First-principles data

DFT (r2SCAN) run on LaN₂ [Fm3̄m, #225] finished: lattice constant a = 5.836 Å, density = 5.577 g/cm³, mean distance to the nearest neighbour = 2.527 Å, shortest distance between two atoms = 2.527 Å
DFT (r2SCAN) run on GeSc₃Te₂ [C2/c, #15], Sb atom occupying a Ge lattice site (Sb(Ge)), 1 out of 6 finished: lattice constant a = 7.156 Å, lattice constant b = 12.25 Å, lattice constant c = 7.070 Å, mean distance from the doped site to its 6 nearest neighbours = 2.919 Å, change in volume per atom = 1.094 %
DFT (r2SCAN) run on Ba2LaFeO6 [Fm-3m], K substituting for Ba, 1 in 8 (remark: not the ground state) finished: lattice constant a = 8.389 Å, mean distance from the doped site to its 12 nearest neighbours = 3.035 Å, change in volume per atom = -0.095 %
DFT (r2SCAN) run on Pt₁₂VZn₃ [P4/mmm, #123], Ni atom occupying a Pt lattice site (Ni(Pt)) (site 2 of 5), x_Ni = 4.17% finished: lattice constant a = 3.897 Å, lattice constant c = 15.42 Å, mean distance from the doped site to its 12 nearest neighbours = 2.708 Å, change in volume per atom = -0.853 %
DFT (r2SCAN) run on Nb₂RhS₆, sheet finished: lattice constant a = 3.225 Å, lattice constant b = 18.18 Å, height between the outermost atoms = 3.651 Å
DFT (r2SCAN) run on NbRh₃ [Pm3̄m, #221] finished: lattice constant a = 3.869 Å [measured: a = 3.865 Å (diffraction)]
DFT (r2SCAN) run on Au₄LaMgZn₂ [R3̄m, #166] finished: lattice constant a = 4.477 Å, lattice constant c = 26.99 Å
DFT (r2SCAN) run on LaO₄Pt [P1̄, #2] finished: lattice constant a = 4.001 Å, lattice constant b = 4.146 Å, lattice constant c = 5.994 Å, density = 7.644 g/cm³, mean distance to the nearest neighbour = 1.861 Å, mean distance from La to its 8 nearest neighbours = 2.583 Å
DFT (r2SCAN) run on NiRh₃Zn₄ [P4/mmm, #123], Au atom occupying a Ni lattice site (Au(Ni)), 1 out of 4 finished: lattice constant a = 2.986 Å, lattice constant c = 11.77 Å, mean distance from the doped site to its 8 nearest neighbours = 2.617 Å, change in volume per atom = 1.872 %
DFT (r2SCAN) run on In₂NP [P3m1, #156], As atom occupying a N lattice site (As(N)) (site 1 of 3), 1 out of 9 finished: lattice constant a = 3.893 Å, lattice constant c = 19.18 Å, mean distance from the doped site to its 4 nearest neighbours = 2.628 Å, change in volume per atom = 3.116 %
DFT (r2SCAN) run on MgZn5SSe5 [Cm], Li substituting for Zn (site 1 of 5), 1 in 15 finished: lattice constant a = 17.48 Å, lattice constant b = 3.985 Å, lattice constant c = 8.039 Å, mean distance from the doped site to its 4 nearest neighbours = 2.481 Å, change in volume per atom = -0.085 %
DFT-PBEsol run on Pb₃Se₂SnTe₂ [P1, #1], As atom occupying a Te lattice site (As(Te)) (next to 4 Pb and 2 Sn), 1 out of 8 finished: lattice constant a = 4.369 Å, lattice constant b = 7.584 Å, lattice constant c = 7.619 Å, mean distance from the doped site to its 6 nearest neighbours = 2.957 Å, change in volume per atom = -1.909 %